Within BEEF-vdW, Zr5Ge3 in P63/mcm is found to have a volume of 20.0 Å³ per atom. Within revPBE, bismuthinite (Bi2S3) (remark: it relaxed far from the starting structure) is found to have a volume of 35.5 Å³ per atom. Measurements on it find a volume of 24.91 Å³/atom (diffraction). Within r2SCAN, dolomite CaMg(CO3)2 in R-3 is found to have a volume of 10.6 Å³ per atom. Measurements on it find a volume of 10.71 Å³/atom (diffraction). Within r2SCAN0, SnTl2S3 in C2/m is found to have a volume of 28.3 Å³ per atom. In experiments on it, the volume is 27.15 Å³/atom (diffraction). Al6BeO10 in P21/c was studied in rVV10, where its volume equals 9.0 Å³ per atom. Within optB86b-vdW, LiNO3 in R-3c is found to have a volume of 9.6 Å³ per atom. tetragonal Mo5Si3 in I4/mcm was studied in r2SCANh, where its volume equals 14.1 Å³ per atom. Experiment gives it a volume of 14.17 Å³/atom (diffraction). Within r2SCANh, Sr4V2O21Se6 in Fdd2 is found to have a volume of 15.0 Å³ per atom. In the lab, it shows a volume of 14.90 Å³/atom (296 K, diffraction). Within r2SCAN+D4, Mo2Ag2O7 in P-1 is found to have a volume of 13.0 Å³ per atom. Experimentally, Mo2Ag2O7 (P-1) has a volume of 13.36 Å³/atom (diffraction). CaAl2Si2O7(OH)2·H2O in Cmcm was studied in PBE+D3, where its volume equals 9.0 Å³ per atom. As measured, it has a volume of 8.88 Å³/atom (295 K, diffraction). Within r2SCAN, AuLa in Pnma is found to have a volume of 27.6 Å³ per atom. ThSi2-type BaGe2 in I41/amd was studied in r2SCAN0, where its volume equals 28.0 Å³ per atom. In the lab, BaGe2 (I41/amd) shows a volume of 27.76 Å³/atom (diffraction). TeI4 in I41/amd was studied in optB88-vdW, where its volume equals 42.5 Å³ per atom. Within PBE, SnCu2S3 in Cc is found to have a volume of 20.6 Å³ per atom. Experiment gives SnCu2S3 (Cc) a volume of 20.11 Å³/atom (diffraction). orthorhombic PdGe was studied in r2SCAN+D3, where its volume equals 15.9 Å³ per atom. Experimentally, it has a volume of 15.75 Å³/atom (diffraction). Zn2MoO7Se in P21 was studied in PBE+U, where its volume equals 15.1 Å³ per atom. When it is measured, the volume is 13.87 Å³/atom (293 K, diffraction). Within BLYP, corundum-type Ti2O3 in R-3c is found to have a volume of 10.8 Å³ per atom. Experiment gives it a volume of 10.53 Å³/atom (diffraction). Within rVV10, BaPdI4O12 in P1 is found to have a volume of 16.7 Å³ per atom. As measured, it has a volume of 16.60 Å³/atom (293 K, diffraction). Sn2ZnK2Se6 in P4/ncc was studied in PBE, where its volume equals 32.4 Å³ per atom. When Sn2ZnK2Se6 (P4/ncc) is measured, the volume is 29.55 Å³/atom (293 K, diffraction). Bi3O4Cl in C2/c was studied in HSE06+D3, where its volume equals 18.1 Å³ per atom. As measured, Bi3O4Cl (C2/c) has a volume of 18.66 Å³/atom (293 K, diffraction). rutile OsO2 was studied in MS2, where its volume equals 10.6 Å³ per atom. In experiments on it, the volume is 10.75 Å³/atom (diffraction). rock-salt RbI in Fm-3m was studied in PBEsol, where its volume equals 48.6 Å³ per atom. Measurements on it find a volume of 49.47 Å³/atom (diffraction). natalyite (VNaSi2O6) was studied in vdW-DF2, where its volume equals 11.3 Å³ per atom. When it is measured, the volume is 10.70 Å³/atom (diffraction). Within PBE0, Ni3B in Pnma is found to have a volume of 9.1 Å³ per atom. In the lab, Ni3B (Pnma) shows a volume of 9.48 Å³/atom (293 K, diffraction). Pb2V3O18Se5 in Pnma was studied in LDA, where its volume equals 13.5 Å³ per atom. Measurements on it find a volume of 14.74 Å³/atom (293 K, diffraction). Within LAK, tetragonal BiOCl is found to have a volume of 19.8 Å³ per atom. In the lab, BiOCl (P4/nmm) shows a volume of 18.52 Å³/atom (diffraction). Ga3Pr3Ge2O10S3 in P-62c was studied in rVV10, where its volume equals 16.1 Å³ per atom. KAg2PS4 in I-42m was studied in LDA, where its volume equals 20.9 Å³ per atom. Experiment gives it a volume of 22.56 Å³/atom (diffraction). Rb2CuVS4 in Fddd was studied in revPBE+D3, where its volume equals 25.6 Å³ per atom. In experiments on it, the volume is 26.55 Å³/atom (293 K, diffraction). Within rev-vdW-DF2, MoI2 in Cmce is found to have a volume of 34.9 Å³ per atom. As measured, it has a volume of 34.64 Å³/atom (diffraction). Within revTPSS, Bi2Cs3I6Cl3 in P-3m1 is found to have a volume of 43.9 Å³ per atom. Within HSEsol, Ga4BaSe7 in Pc is found to have a volume of 26.0 Å³ per atom. As measured, it has a volume of 26.01 Å³/atom (93 K, diffraction).